Simulation summary

Formula  Space group  System  Theory  V/N [Å^3/atom]  expt.
orthorhombic MnFePtNi₉  Amm2, No. 38  ε_[100] = +4.5%, uniaxial  DFT (PBEsol)  11.2  -
orthorhombic CdBe₃S₂Te₂  Cmm2, No. 35  -  DFT (PBEsol)  20.5  -
tetragonal Ba₃HfNb₂O₉  P4/mmm, No. 123  -  DFT (PBEsol)  13.7  -
Ca2OF2  Cmmm  at 3 GPa  PBE+D3  14.0  -
LiIrAl2  Fm-3m  -  DFT (PBE)  13.9  volume 13.54 Å³/atom (diffraction)
tetragonal ordered Mg₀.₂Cd₀.₈Se  I4̄m2, No. 119  -  PET-OMAD-S (machine-learned potential)  27.7  -
B2 FeCo  Pm-3m  -  DFT (PBE)  11.5  volume 11.66 Å³/atom (diffraction)
orthorhombic Pd₅Al₃  Pbam, No. 55  -  DFT (PBEsol)  14.1  -
tetragonal Ba₂PbSn₃O₉  P4/mmm, No. 123  -  DFT (PBEsol)  13.8  -
orthorhombic AlBAs₂  Pmm2, No. 25  -  rev-vdW-DF2  21.9  -
orthorhombic TiRuIr₂O₈  Cmm2, No. 35  ε_[010] = +0.8%, uniaxial  SevenNet-0 (machine-learned potential)  11.0  -
monoclinic HfNbN₂  C2/m, No. 12  C2/m site ordering  PET-OMAD-S (machine-learned potential)  11.0  -
monoclinic GeC₅Si₂  Cm, No. 8  -  DFT (r2SCAN)  9.5  -
brownmillerite Sr₂In₂O₅  -  -  DFT (r2SCAN)  15.7  volume 15.46 Å³/atom (diffraction)
Ba2TiSnO6  P4/mmm  -  MACE-MPA-0+D3(BJ) (machine-learned potential)  13.6  -
trigonal ordered Hg₀.₅Cd₀.₅Se  P3m1, No. 156  -  PET-OMat-S (machine-learned potential)  30.4  -